When La3AgZn2 in P4/mmm is calculated with r2SCAN, the volume is 26.9 Å³/atom.

We ran r2SCAN+rVV10 on RbTbS2 in R-3m and found that its elastic constant (C11) is 95.6 GPa, its elastic constant (C12) is 25.8 GPa, its elastic constant (C13) is 28.1 GPa, its elastic constant (C33) is 85.6 GPa, its elastic constant (C44) is 30.5 GPa and its elastic constant (C14) is 11.6 GPa.

When Y2Ni4CuP3 in P-4m2 is calculated with r2SCAN, the electrons per atom (filled shells, P 3p) is 3.9 and the band centre from the Fermi level (filled shells, P 3p) is -4.72 eV.

When Pr3Al4Si6 in P-3m1 is calculated with r2SCAN, the states at the Fermi level per eV per atom of its element (Pr 5d) is 0.56, the states at the Fermi level per eV per atom of its element (Al 3p) is 0.10 and the states at the Fermi level per eV per atom of its element (Si 3p) is 0.15.

We ran r2SCAN+rVV10 on C4H9NO in P21/c and found that its volume is 7.9 Å³/atom. When it is measured, the volume is 8.71 Å³/atom (150 K, diffraction).

When LiY2Ti2O5S2 in Immm is calculated with r2SCAN, the colour CIELAB (L*) is 47, the colour CIELAB (a*) is -1, the colour CIELAB (b*) is -8 and the colour CIELAB (C*) is 8.

When AgOsCl2F6 in Cmmm is calculated with r2SCAN+rVV10, the magnetisation is 0.18 T.

We ran r2SCAN on CoRh2Ir in I-4m2 and found that its mean Bader charge (Co) is 0.53 e, its mean Bader charge (Rh) is -0.08 e and its mean Bader charge (Ir) is -0.36 e.

When Ag3(PO4)2 in P21/c is calculated with r2SCAN, the elastic constant (C11) is 108 GPa, the elastic constant (C12) is 65.7 GPa, the elastic constant (C13) is 62.0 GPa, the elastic constant (C22) is 111 GPa, the elastic constant (C23) is 50.6 GPa and the elastic constant (C33) is 115 GPa.

We ran r2SCAN on Sr2MgCu2Zn in Ibam and found that its formation energy is -0.06 eV/atom.

We ran r2SCAN on Mg6IrPt2 in P-3m1 and found that its permittivity at 633 nm (ε1) is -8.6 and its permittivity at 633 nm (ε2) is 18.

We ran r2SCAN on Mg2Ni2Sn in Immm and found that its states at the Fermi level per eV per atom of its element (Ni 3d) is 0.50, its states at the Fermi level per eV per atom of its element (Sn 5s) is 0.048 and its states at the Fermi level per eV per atom of its element (Sn 5p) is 0.54.

We ran r2SCAN on B2 MnNi in Pm-3m and found that its interband ε2 (0.5 eV) is 22, its interband ε2 (0.75 eV) is 4.1, its interband ε2 (1 eV) is 5.8, its interband ε2 (1.25 eV) is 9.6, its interband ε2 (1.5 eV) is 16 and its interband ε2 (2 eV) is 14.

When CaPt4P6 in C2/c is calculated with r2SCAN, the calculated band gap is 0.41 eV.

We ran r2SCAN on Hf2IrPt5 in Pbam and found that its permittivity at 633 nm (ε1) is 10 and its permittivity at 633 nm (ε2) is 26.

When AgCd2PuO6 in R3 is calculated with r2SCAN shifted to the HSE06 gap, the refractive index at 589 nm (across c) is 3.59 and the refractive index at 589 nm (along c) is 3.87.